{"compound": "Cu2MnO4", "space_group": "Pmmn, No. 59", "method": "DFT-r2SCAN", "heat of formation [eV per atom]": -1.23}
{"compound": "Cs2HgGeTe4", "space_group": "I-42m, No. 121", "method": "r2SCAN+rVV10", "density ρ [g/cm^3]": 5.76, "energy relative to competing phases [meV per atom]": 1, "cohesive energy [eV per atom]": 2.71}
{"compound": "mercury(II) selenide (HgSe)", "space_group": "C2/c, No. 15", "method": "optB86b-vdW", "average volume per atom [Å³/atom]": 26.9, "expt.": "HgSe (F-43m): volume 28.07 Å³/atom (diffraction)"}
{"compound": "MgCd2ZnS4", "space_group": "I-4", "method": "DFT-r2SCAN", "density ρ [g/cm^3]": 3.98, "cohesive energy [eV per atom]": 3.20}
{"compound": "CuPdS4", "space_group": "P2/m, No. 10", "method": "r2SCAN+rVV10", "density ρ [g/cm^3]": 4.89, "energy relative to competing phases [meV per atom]": 27, "cohesive energy [eV per atom]": 3.73, "Fermi-level density of states [per eV per atom]": 0.40}
{"compound": "CsFeSe2", "space_group": "C2/m, No. 12", "method": "DFT-HSE06", "theoretical E_gap [eV]": 2.05}
{"compound": "Pb2InI5", "space_group": "I4/mcm, No. 140", "method": "r2SCAN+rVV10", "average volume per atom [Å³/atom]": 37.0}
{"compound": "vanadium diantimonide (VSb2)", "space_group": "I4/mcm, No. 140", "method": "DFT-r2SCAN", "heat of formation [eV per atom]": -0.09}
{"compound": "Na5Bi3O10", "space_group": "C2/m, No. 12", "method": "DFT-r2SCAN", "magnetic moment [μ_B/atom]": 0.00}
{"compound": "Lu2Fe17", "space_group": "R-3m", "method": "DFT-r2SCAN", "magnetic moment [μ_B/atom]": 2.26, "expt.": "Lu2Fe17 (Th2Ni17 type, P63/mmc): saturation moment per atom 1.83 μB (4.2 K)"}
{"compound": "Ag3O4", "space_group": "P21/c", "method": "DFT-PBE", "heat of formation [eV per atom]": -0.03}
{"compound": "Na3MnO4", "space_group": "Pmn2_1, No. 31", "method": "DFT-PBE", "average volume per atom [Å³/atom]": 15.2}
{"compound": "MgTa3O5", "space_group": "P-1, No. 2", "method": "DFT-r2SCAN", "elastic shear modulus [GPa]": 97, "Young's modulus E [GPa]": 242}
{"compound": "LaRhAgSn2", "space_group": "P4/nmm, No. 129", "method": "DFT-r2SCAN", "magnetic moment [μ_B/atom]": 0.00}
{"compound": "TlNbO3", "space_group": "Ima2", "method": "DFT-r2SCAN", "magnetic moment [μ_B/atom]": 0.00}
{"compound": "FeCoSi", "space_group": "P-3m1, No. 164", "system": "transition: Curie", "method": "DFT-PBE", "magnetic disordering energy [meV per spin]": 93, "ratio of spin-disordered to spin-ordered local moment magnitude [%]": 70, "pressure change on spin disordering [GPa]": -1.7}
{"compound": "Li9Mg3Ge4", "space_group": "Pmm2, No. 25", "method": "DFT-PBE", "energy relative to competing phases [meV per atom]": 23}
{"compound": "LiBO2", "space_group": "P3121", "method": "DFT-HSE06", "theoretical min. direct gap [eV]": 10.69, "expt.": "LiBO2 (P21/c): optical gap 7.56 eV (vacuum-UV transmission cutoff)"}
{"compound": "potassium lithium molybdate (KLiMoO4)", "space_group": "P6_3, No. 173", "method": "DFT-r2SCAN", "density ρ [g/cm^3]": 2.95, "energy relative to competing phases [meV per atom]": -6, "cohesive energy [eV per atom]": 5.08}
{"compound": "UAuSn", "space_group": "P-6m2, No. 187", "method": "DFT-r2SCAN", "heat of formation [eV per atom]": -0.42}
{"compound": "Tl2ZnS2", "space_group": "Ibam, No. 72", "method": "r2SCAN+rVV10", "average volume per atom [Å³/atom]": 25.6}
{"compound": "CsCu2Sc3Te6", "space_group": "C2/m, No. 12", "method": "DFT-r2SCAN", "heat of formation [eV per atom]": -1.15}
{"compound": "chloryl fluoride (ClO2F)", "space_group": "P-1, No. 2", "method": "r2SCAN+rVV10", "density ρ [g/cm^3]": 2.36, "energy relative to competing phases [meV per atom]": 6, "cohesive energy [eV per atom]": 2.29}
{"compound": "Ca5CdSn3", "space_group": "R-3m, No. 166", "method": "DFT-PBEsol", "average volume per atom [Å³/atom]": 29.6}